Q: What does r²SCAN give for Mg₆Si₂NF in Fm3̄m, No. 225?
A: The a-axis length is 8.523 Å, the crystal density is 2.522 g/cm3, the average nearest-neighbor distance is 2.263 Å, the distance from silicon to the closest atom in its first coordination shell is 3.014 Å and the maximum first-shell bond length around silicon is 3.014 Å.

Task: estimate the PBEsol result for PuGe in Pnma, No. 62 (+1.5% (100) biaxial strain).
Answer: a-axis length 8.324 Å, lattice parameter b 4.041 Å, unit cell dimension c 5.328 Å, crystal density 11.74 g/cm3, average nearest-neighbor distance 2.797 Å and distance from plutonium to the closest atom in its first coordination shell 2.955 Å

Task: estimate the r²SCAN result for LuCoGaO4 in Cm (at 12 GPa).
Answer: a-axis length 5.757 Å, lattice parameter b 3.319 Å, unit cell dimension c 8.445 Å, crystal density 7.776 g/cm3, average nearest-neighbor distance 1.942 Å and distance from cobalt to the closest atom in its first coordination shell 1.931 Å

Q: What does r²SCAN give for Ta₇Mo in P4/mmm, No. 123 (+2% (001) biaxial strain)?
A: The a-axis length is 4.735 Å, the unit cell dimension c is 6.431 Å, the crystal density is 15.70 g/cm3, the average nearest-neighbor distance is 2.852 Å, the distance from tantalum to the closest atom in its first coordination shell is 2.843 Å and the maximum first-shell bond length around tantalum is 3.348 Å.

Q: What does HSE06 give for Cs2Pb2AsP in R3m?
A: The a-axis length is 4.310 Å, the unit cell dimension c is 41.36 Å, the crystal density is 5.885 g/cm3 and the average nearest-neighbor distance is 3.020 Å.

Task: estimate the HSE06 result for KNaSr₂Cl₆ in R3, No. 146 (under uniaxial strain of +2.25% in the [112̄0] direction).
Answer: a-axis length 7.450 Å, unit cell dimension c 19.58 Å, crystal density 2.348 g/cm3, average nearest-neighbor distance 2.900 Å, distance from strontium to the closest atom in its first coordination shell 2.867 Å and maximum first-shell bond length around strontium 2.950 Å

Task: estimate the r²SCAN result for Zn₂Sn₂AsP₂Sb in P1, No. 1.
Answer: a-axis length 5.874 Å, lattice parameter b 5.874 Å, unit cell dimension c 7.179 Å, crystal density 5.146 g/cm3 and average nearest-neighbor distance 2.460 Å

Task: estimate the PBEsol result for AgCo₄ in I4/m, No. 87 (+3% (001) biaxial strain).
Answer: a-axis length 5.843 Å, unit cell dimension c 3.460 Å, crystal density 9.660 g/cm3, average nearest-neighbor distance 2.465 Å, distance from silver to the closest atom in its first coordination shell 2.571 Å and maximum first-shell bond length around silver 2.627 Å

Q: What does r²SCAN give for BiCo₂F₉ in P321, No. 150?
A: The a-axis length is 5.037 Å, the unit cell dimension c is 7.283 Å, the crystal density is 5.166 g/cm3 and the average nearest-neighbor distance is 1.940 Å.

Task: estimate the PBEsol result for GdSn3 in P4/mmm.
Answer: a-axis length 4.649 Å, unit cell dimension c 4.643 Å, crystal density 8.496 g/cm3, average nearest-neighbor distance 3.285 Å, distance from gadolinium to the closest atom in its first coordination shell 3.285 Å and maximum first-shell bond length around gadolinium 3.287 Å

Q: What does HSE06 give for Ga₄Al₃In₃P₄Sb₆ in Cm, No. 8 (at p = 6 GPa)?
A: The a-axis length is 33.90 Å, the lattice parameter b is 4.119 Å, the unit cell dimension c is 7.126 Å, the crystal density is 5.216 g/cm3, the average nearest-neighbor distance is 2.444 Å and the distance from gallium to the closest atom in its first coordination shell is 2.317 Å.

Task: estimate the PBEsol result for Cd₄Cu₂S₅O in C2/m, No. 12.
Answer: a-axis length 5.562 Å, lattice parameter b 14.09 Å, unit cell dimension c 5.506 Å, crystal density 5.873 g/cm3, average nearest-neighbor distance 2.305 Å and conventional unit cell angle β 99.20 degrees

Q: What does HSE06 give for Sr2GeO2Te2 in C2/m (at 3 GPa)?
A: The a-axis length is 11.82 Å, the lattice parameter b is 4.024 Å, the unit cell dimension c is 7.563 Å, the crystal density is 5.803 g/cm3, the average nearest-neighbor distance is 2.291 Å and the distance from strontium to the closest atom in its first coordination shell is 2.467 Å.

Q: What does r²SCAN give for TaPt6Sn in P4/mmm (-4.5% biaxial strain in the (001) plane)?
A: The a-axis length is 3.813 Å, the unit cell dimension c is 8.474 Å, the crystal density is 19.82 g/cm3, the average nearest-neighbor distance is 2.696 Å, the distance from tin to the closest atom in its first coordination shell is 2.696 Å and the maximum first-shell bond length around tin is 2.935 Å.

Q: What does r²SCAN give for Sc₃Pd₂Hg in P4/mmm, No. 123 (remark: doubtful: the k-mesh, or the interpolation on it, may be too coarse)?
A: The a-axis length is 3.284 Å and the unit cell dimension c is 10.60 Å.

Task: estimate the r²SCAN+D3(BJ) result for SiCl₂F₃Br in Cmce, No. 64 (at p = 0.5 GPa).
Answer: a-axis length 6.518 Å, lattice parameter b 7.680 Å, unit cell dimension c 22.68 Å, crystal density 2.760 g/cm3, average nearest-neighbor distance 1.892 Å and ⟨dNN⟩ (Br site, 3-fold coordination) 2.347 Å

Task: estimate the PBEsol result for Sc₃Au₂In in P4/mmm, No. 123.
Answer: a-axis length 3.377 Å, unit cell dimension c 10.44 Å, crystal density 8.974 g/cm3 and average nearest-neighbor distance 2.914 Å

Task: estimate the r²SCAN result for Ba2IrNiZn6 in R-3m.
Answer: a-axis length 6.670 Å, unit cell dimension c 16.78 Å, crystal density 7.075 g/cm3, average nearest-neighbor distance 2.568 Å, distance from nickel to the closest atom in its first coordination shell 2.356 Å and maximum first-shell bond length around nickel 2.356 Å

Q: What does r²SCAN give for Nb₁₁Ru in Immm, No. 71 (under uniaxial strain of +3% in the [010] direction)?
A: The a-axis length is 4.618 Å, the lattice parameter b is 6.752 Å, the unit cell dimension c is 13.64 Å, the crystal density is 8.771 g/cm3, the average nearest-neighbor distance is 2.803 Å and the distance from niobium to the closest atom in its first coordination shell is 2.783 Å.

Task: estimate the r²SCAN result for CoRh₃Bi₄P₄ in P1, No. 1 (-3% (100) biaxial strain).
Answer: a-axis length 6.369 Å, lattice parameter b 6.143 Å, unit cell dimension c 6.168 Å, crystal density 9.986 g/cm3, average nearest-neighbor distance 2.390 Å and distance from phosphorus to the closest atom in its first coordination shell 2.216 Å

Experimentally, C34H44 (P-1) has a = 5.392, b = 8.66, c = 15.19 Å (single crystal, 223.2 K, single-crystal X-ray diffraction, on the paper's own axes).
Q: What does HSE06+D3 give for C₃₄H₄₄ in P1̄, No. 2 (at p = 1.5 GPa)?
A: The a-axis length is 5.183 Å, the lattice parameter b is 8.170 Å, the unit cell dimension c is 14.44 Å, the crystal density is 1.284 g/cm3, the average nearest-neighbor distance is 1.127 Å and the distance from carbon to the closest atom in its first coordination shell is 1.078 Å.

As measured, Ag2CO3 (P21/m) has a = 4.852, b = 9.553, c = 3.255 Å (diffraction structure refinement, on the paper's own axes). As measured, unstrained Ag2CO3 (P21/m) has a density of 6077 kg/m³, or 6.077 g/cm³ (298 K).
Task: estimate the HSE06 result for monoclinic silver(I) carbonate (under uniaxial strain of +1% in the [001] direction).
Answer: a-axis length 3.397 Å, lattice parameter b 9.672 Å, unit cell dimension c 5.026 Å, crystal density 5.599 g/cm3, average nearest-neighbor distance 1.590 Å and distance from silver to the closest atom in its first coordination shell 2.200 Å

Q: What does r²SCAN give for GaAl4AsSb4 in Imm2 (at 1 GPa)?
A: The a-axis length is 4.281 Å, the lattice parameter b is 21.39 Å, the unit cell dimension c is 6.028 Å, the crystal density is 4.449 g/cm3, the average nearest-neighbor distance is 2.576 Å and the distance from aluminum to the closest atom in its first coordination shell is 2.459 Å.

Q: What does r²SCAN give for VFe₄AlSi₂ in R3̄m, No. 166 (R3̄m ordering, 100% unlike pairs)?
A: The a-axis length is 3.922 Å, the unit cell dimension c is 19.25 Å, the crystal density is 6.947 g/cm3 and the average nearest-neighbor distance is 2.387 Å.

Q: What does PBEsol give for ZrRuCo4 in F-43m?
A: The a-axis length is 6.685 Å, the crystal density is 9.518 g/cm3, the average nearest-neighbor distance is 2.494 Å, the distance from cobalt to the closest atom in its first coordination shell is 2.356 Å and the maximum first-shell bond length around cobalt is 2.371 Å.

Task: estimate the r²SCAN result for TiV₂NbO₈ in P2/m, No. 10.
Answer: a-axis length 4.625 Å, lattice parameter b 2.971 Å, unit cell dimension c 9.256 Å, crystal density 4.839 g/cm3, average nearest-neighbor distance 1.945 Å and conventional unit cell angle β 90.42 degrees

Task: estimate the r²SCAN result for BaSr2RuSb2O6 in P3m1 (+3% biaxial strain in the (0001) plane).
Answer: a-axis length 5.880 Å, unit cell dimension c 6.692 Å, crystal density 6.242 g/cm3, average nearest-neighbor distance 2.219 Å, distance from antimony to the closest atom in its first coordination shell 2.037 Å and maximum first-shell bond length around antimony 2.061 Å

Task: estimate the PBEsol result for Au₅Zn₄Ge in P4/mmm, No. 123 (at p = 4 GPa).
Answer: a-axis length 3.119 Å, unit cell dimension c 15.80 Å, crystal density 14.25 g/cm3, average nearest-neighbor distance 2.698 Å, distance from gold to the closest atom in its first coordination shell 2.677 Å and maximum first-shell bond length around gold 3.119 Å

Task: estimate the r²SCAN result for InYZn in P6̄2m, No. 189.
Answer: a-axis length 7.241 Å, unit cell dimension c 4.397 Å, crystal density 6.715 g/cm3 and average nearest-neighbor distance 2.851 Å

Task: estimate the r²SCAN result for Ti₅Mg₂ in C2/m, No. 12 (under uniaxial strain of +1.5% in the [010] direction).
Answer: a-axis length 9.525 Å, lattice parameter b 4.153 Å, unit cell dimension c 6.505 Å, crystal density 3.756 g/cm3, average nearest-neighbor distance 2.882 Å and distance from magnesium to the closest atom in its first coordination shell 2.877 Å

Q: What does r²SCAN give for In₅BAs₆ in Pm, No. 6?
A: The a-axis length is 7.246 Å, the lattice parameter b is 4.170 Å, the unit cell dimension c is 10.23 Å, the crystal density is 5.557 g/cm3, the average nearest-neighbor distance is 2.453 Å and the conventional unit cell angle β is 90.56 degrees.

Task: estimate the r²SCAN result for CaPbSn₂O₆ in Pmm2, No. 25 (at p = 12 GPa).
Answer: a-axis length 3.962 Å, lattice parameter b 7.942 Å, unit cell dimension c 4.006 Å, crystal density 7.651 g/cm3, average nearest-neighbor distance 2.089 Å and distance from oxygen to the closest atom in its first coordination shell 1.967 Å